Simulation summary

Q: What does DFT-r2SCAN give for La3LuLi4O4 (I4mm, no. 107)?
A: The lowest optical phonon at the zone centre (negative if imaginary) is -71.56 cm⁻¹.

Task: estimate the DFT (LDA) result for BaRh2GeAs (I4mm, no. 107).
Answer: calculated band gap 0.00 eV

Experiment gives unstrained MoS2 (P63/mmc) a highest zone-centre phonon of 470 cm⁻¹ (300 K, infrared reflectivity).
Q: What does GFN1-xTB (tight binding) give for 3R-MoS2 (-2% uniaxial deformation along [1-100]) (remark: doubtful: it relaxed to a cell whose proportions differ from the given one's by over 8%; without LO-TO splitting)?
A: The highest zone-center phonon is 407 cm⁻¹.

Q: What does vdW-DF3-opt1 give for Sr2PdO4 (Cmmm, no. 65)?
A: The electron effective mass is 1.63 electron masses.